{"formula": "NiCu", "sg": "P-6m2", "xc": "LAK", "mean Fermi velocity [10⁵ m/s]": 3.785}
{"formula": "NiPt", "sg": "P4/mmm", "case": "on the lattice of NiFe", "xc": "r2SCAN", "remark": "doubtful", "shear modulus (Hill average) [GPa]": 182.5, "Young's modulus (Hill average) [GPa]": 489.2, "elastic constant C11 [GPa]": 928.2, "elastic constant C12 [GPa]": 306.0, "elastic constant C13 [GPa]": 398.1, "elastic constant C33 [GPa]": 599.1}
{"formula": "NaCrSe2", "sg": "R-3m", "case": "+1% equibiaxial strain in (0001)", "measured": "unstrained NaCrSe2 (R-3m): ordered moment 2.3 μB (for Cr, neutron diffraction)", "xc": "r2SCAN", "largest spin moment on one atom [μB]": 3.194, "energy relative to the unstrained cell [meV/atom]": 1.602, "mean in-plane stress, positive in tension [GPa]": 1.249}
{"formula": "ordered In0.5Al0.5P0.5As0.5", "sg": "R3m", "xc": "PBE", "remark": "without LO-TO splitting", "highest zone-center phonon frequency [cm⁻¹]": 370}
{"formula": "cubic cesium lead trifluoride", "xc": "PBE", "lowest optical phonon at the zone centre (negative if imaginary) [cm⁻¹]": -50.29}
{"formula": "zinc-blende GaSb", "sg": "F-43m", "measured": "highest zone-centre phonon 225.6 cm⁻¹ (zinc blende, Raman scattering)", "xc": "PBE", "remark": "without LO-TO splitting", "highest zone-center phonon frequency [cm⁻¹]": 209}
{"formula": "TiGeSi2N4O2", "sg": "P1", "case": "+1% uniaxial strain parallel to [010]", "xc": "PBEsol", "remark": "doubtful", "hole mass (harmonic mean over directions) [m_e]": 2.968}
{"formula": "ordered Ba0.5Sr0.5Zr0.5Ti0.5O3", "sg": "Pmm2", "case": "+1.5% equibiaxial strain in (001)", "xc": "r2SCAN", "strain normal to the (001) plane [%]": -1.158}